Computed values

YbTh(PO4)2 (C2) by r2SCAN -> atomic volume 13 Å³ per atom
AcNaTe₂ (R3̄m) by r2SCAN+rVV10 -> atomic volume 36 Å³ per atom
LaMnSi2 (Cmcm) by r2SCAN -> atomic volume 20 Å³ per atom; vs measured: volume = 18.86 Å³/atom (293 K, diffraction)
Sm3NiGaS7 (P63) by r2SCAN -> atomic volume 21 Å³ per atom
GaZnYCa (F4̄3m) by r2SCAN -> atomic volume 23 Å³ per atom
W2Pd3Pt (Pmm2) by r2SCAN -> atomic volume 15 Å³ per atom
ThPbI₆ (P3̄1c) by r2SCAN+rVV10 -> atomic volume 44 Å³ per atom
CaMn₂P₄O₁₄ (P1) by r2SCAN+U -> atomic volume 13 Å³ per atom
IrFe₃Sc₂ (R3̄m) by r2SCAN -> atomic volume 15 Å³ per atom
RhNiZr₂ (Amm2) by r2SCAN -> atomic volume 17 Å³ per atom
DyPr₂K₃S₆ (C2/m) by r2SCAN+rVV10 -> atomic volume 27 Å³ per atom
Ba4InSn3 (Pmm2) by r2SCAN -> atomic volume 41 Å³ per atom
SnCs₂S₃ (C2/m) by r2SCAN+rVV10 -> atomic volume 36 Å³ per atom
PuTlS₂ (R3̄m) by r2SCAN+rVV10 -> atomic volume 27 Å³ per atom
Cu₂Na₂Te₃ (C2/m) by r2SCAN+rVV10 -> atomic volume 25 Å³ per atom
SnGa₂In (Pmmn) by r2SCAN -> atomic volume 23 Å³ per atom
C₁₈H₂₆N₂Se₂Sn (C2) by r2SCAN+rVV10 -> atomic volume 10 Å³ per atom
MnAg₂F₈ (P3̄m1) by r2SCAN+U -> atomic volume 13 Å³ per atom
CrRh4Ga3 (R-3m) by r2SCAN -> atomic volume 14 Å³ per atom
Au₆Pd₃Ti₂ (C2/m) by r2SCAN -> atomic volume 16 Å³ per atom
ferrous pyrophosphate (Fe₂P₂O₇) (C2/m) by r2SCAN+U -> atomic volume 11 Å³ per atom; vs measured: Fe2P2O7 (P21/c): volume = 10.37 Å³/atom (296 K, diffraction)
NpLaO₂Cl₂ (P4mm) by r2SCAN+U -> atomic volume 19 Å³ per atom
Cs₂Mg(SeO₄)₂·6H₂O Tutton's salt by r2SCAN -> atomic volume 12 Å³ per atom
CaSn5Cl12 (C2/m) by r2SCAN+rVV10 -> atomic volume 29 Å³ per atom